{"formula": "K2PdSe10", "sg": "Pbam", "xc": "revPBE+D3", "V/N [Å³/atom]": 27.4}
{"formula": "cubic diamond (carbon)", "xc": "optB86b-vdW", "remark": "without LO-TO splitting", "highest optical phonon frequency at Γ [cm^-1]": 1295, "measured": "highest zone-centre phonon = 1332.3 cm⁻¹ (diamond, Raman)"}
{"formula": "antimony selenide iodide", "sg": "Pnma", "xc": "B3LYP", "remark": "it relaxed far from the starting structure", "V/N [Å³/atom]": 45.4, "measured": "volume = 31.15 Å³/atom (diffraction)"}
{"formula": "titanite-type CaSi2O5", "xc": "HSEsol", "formation energy per atom [eV/atom]": -3.10, "measured": "CaSi2O5 (P-1): formation enthalpy = -2483 kJ/mol (by high-temperature oxide melt calorimetry)"}
{"formula": "Sr2Si5N8", "sg": "Pmn2_1", "xc": "r2SCANh", "formation energy per atom [eV/atom]": -1.41}
{"formula": "stephanite (Ag5SbS4)", "xc": "PBE+D3", "formation energy per atom [eV/atom]": -0.11}
{"formula": "terbium manganite", "sg": "Pnma", "xc": "HSE06 hybrid DFT", "remark": "4f moments left out", "spin contribution to the Mn magnetic moment [μB]": 3.27, "measured": "ordered moment = 3.95 μB (for Mn, the largest moment in an elliptical cycloid, at 12 K, by neutron diffraction, on a powder)"}
{"formula": "spinel iron thiochromite", "xc": "HSE06 hybrid DFT", "theoretical electronic band gap [eV]": 1.79}
{"formula": "cubic caesium tin chloride", "xc": "rVV10", "formation energy per atom [eV/atom]": -1.65}
{"formula": "CeCoIn5", "sg": "P4/mmm", "xc": "PBE0", "lattice parameter a [Å]": 4.698, "cell length c [Å]": 7.542, "measured": "a = 4.613, c = 7.551 Å (time-of-flight neutron powder diffraction)"}
{"formula": "B4 zinc monoxide", "xc": "r2SCANh", "aggregate shear modulus [GPa]": 44.1, "aggregate Young's modulus [GPa]": 121, "ν_iso": 0.369, "single-crystal elastic constant C11 [GPa]": 217, "single-crystal elastic constant C12 [GPa]": 132, "single-crystal elastic constant C13 [GPa]": 115, "measured": "shear modulus = 46.3 GPa (wurtzite, single crystal, 298 K, Hill average from single-crystal constants, ultrasonic pulse), Young's modulus = 123 GPa (298 K, isotropic average from single-crystal elastic constants), Poisson's ratio = 0.345 (isotropic average of measured elastic constants), C11 = 209.7 GPa (single crystal, 300 K), C12 = 121.1 GPa (zincite, single crystal, 298 K), C13 = 105.1 GPa (zincite, single crystal, 298 K)"}
{"formula": "ottemannite Sn2S3", "sg": "Pnma", "xc": "rVV10", "V/N [Å³/atom]": 24.5, "measured": "volume = 23.34 Å³/atom (diffraction)"}
{"formula": "Li2EuGeS4", "sg": "I-42m", "xc": "r2SCAN meta-GGA", "formation energy per atom [eV/atom]": -1.42}
{"formula": "W5Si3-type Cr5Si3", "xc": "HSEsol", "magnetic moment per atom [μ_B/atom]": 0.05}
{"formula": "potassium cadmium cyanide", "sg": "Fd-3m", "xc": "r2SCAN+D3", "theoretical electronic band gap [eV]": 6.48}
{"formula": "hexagonal iron monogermanide", "sg": "P6/mmm", "xc": "vdW-DF3-opt2", "lattice parameter a [Å]": 4.932, "cell length c [Å]": 4.016, "measured": "a = 5.002, c = 4.055 Å"}
{"formula": "dipotassium trimolybdate", "sg": "C2/c", "xc": "revPBE", "remark": "it relaxed far from the starting structure", "formation energy per atom [eV/atom]": -1.99}
{"formula": "Ta4AlC3", "sg": "P63/mmc", "xc": "revPBE", "remark": "without LO-TO splitting", "highest optical phonon frequency at Γ [cm^-1]": 663, "measured": "highest zone-centre phonon = 685 cm⁻¹ (α, highest Raman-active mode, E1g, Raman spectroscopy)"}
{"formula": "anatase titanium(IV) oxide", "sg": "I4_1/amd", "xc": "r2SCANh", "remark": "the highest of several in any direction", "ν_LO(Γ) [cm^-1]": 885}
{"formula": "rock-salt europium sulphide", "sg": "Fm-3m", "xc": "BEEF-vdW", "remark": "without LO-TO splitting", "highest optical phonon frequency at Γ [cm^-1]": 177, "measured": "zone-centre TO phonon = 178.4 cm⁻¹ (cubic, IR measurement)"}
{"formula": "shandite Co3Sn2S2", "xc": "HSEsol", "Debye characteristic temperature [K]": 374}
{"formula": "chalcopyrite copper thiogallate", "xc": "DFT (PBEsol)", "V/N [Å³/atom]": 18.3, "measured": "volume = 18.72 Å³/atom (diffraction)"}
{"formula": "zinc-blende cadmium(II) telluride", "xc": "LAK", "V/N [Å³/atom]": 37.5, "measured": "volume = 34.01 Å³/atom (diffraction)"}
{"formula": "GdN", "sg": "Fm-3m", "xc": "BLYP", "lattice parameter a [Å]": 5.046, "measured": "a = 4.986 Å (NaCl type)"}